Ag₄InSe₈Y₃ [C2/m, #12], at the lattice parameters of Y₃Ag₄InS₈
functional: M05
calculated band-gap energy: 2.36 eV

KTlInTaSe4 [I222]
functional: DD-r²SCANH
calculated band-gap energy: 2.82 eV

gamma-N₄Si₃ [Fd3̄m, #227]
functional: r²SCAN+D3(BJ)
calculated band-gap energy: 4.07 eV
observed: band gap 4.8 eV (c (cubic))

MgO₃Zn₂ [I4̄m2, #119], +2% biaxial strain parallel to (001), zero out-of-plane strain
functional: HSE06
calculated band-gap energy: 3.06 eV
observed: MgO3Zn2 (alloy, P63mc): band gap 3.99 eV (film, optical transmission)

NbRu3Si4 [R3]
functional: HSE06
calculated band-gap energy: 0.00 eV

BaAl2SiSn [P3m1]
functional: HSE06
calculated band-gap energy: 0.00 eV

Cd₂HgS₂Se [Cm, #8]
functional: r²SCAN
calculated band-gap energy: 0.71 eV

HfRu₃Zr₂ [P4/mmm, #123]
functional: OFR2
calculated band-gap energy: 0.00 eV

SrZn2AlGe [I4mm]
functional: HISS
calculated band-gap energy: 0.00 eV

O₂S₅SeSi₄ [P1, #1]
functional: evGW@r²SCAN
calculated band-gap energy: 5.53 eV

NbZrTa2Ge2 [I4mm]
functional: PBEsol
calculated band-gap energy: 0.00 eV

O₄Ru [I4̄2m, #121], pressure: 3 GPa
functional: HSE06+D3
calculated band-gap energy: 3.47 eV

Hf₂Se₂Te₄Zr [P3m1, #156], +1.6% uniaxial deformation along [112̄0]
functional: r²SCAN+D3(BJ)
calculated band-gap energy: 0.00 eV

CaS₃Sn [R3̄c, #167]
functional: LDA
calculated band-gap energy: 0.41 eV
observed: CaS3Sn (orthorhombic, Pnma): band gap 1.72 eV (film)

Ba5In [P4/mmm], -1.2% biaxial strain in the (100) plane
functional: HSE12
calculated band-gap energy: 0.00 eV

Cs₂H₄Mg [I4/mmm, #139], -0.8% uniaxial deformation along [100]
functional: DD-RSH-CAM
calculated band-gap energy: 5.16 eV

Cs₂PbSb₂Sn [Pm, #6]
functional: HSEsol
calculated band-gap energy: 0.56 eV

CdGaLiZn₂ [I4̄m2, #119]
functional: HSE06
remark: doubtful: it relaxed to a cell whose proportions differ from the given one's by over 8%
calculated band-gap energy: 0.00 eV

Mg2ZnC3N6 [C2/m], at 4 GPa
functional: r²SCAN
calculated band-gap energy: 3.44 eV

ordered Mg₀.₇₅Zn₀.₂₅O [P6̄m2, #187], (0001) biaxial strain, ε = +0.75%
functional: LDA
calculated band-gap energy: 2.46 eV

C₇Si₄Ti₃ [R3m, #160], (101̄0) biaxial strain, ε = +2%
functional: HSE06
calculated band-gap energy: 1.27 eV

RbSnH2 [C2], on the lattice of RbGeH2
functional: LDA
calculated band-gap energy: 1.70 eV

ScIn2N3 [P3m1]
functional: AM05
calculated band-gap energy: 0.71 eV

Mg₃S₃SeZn [P3m1, #156]
functional: mTASK
calculated band-gap energy: 4.22 eV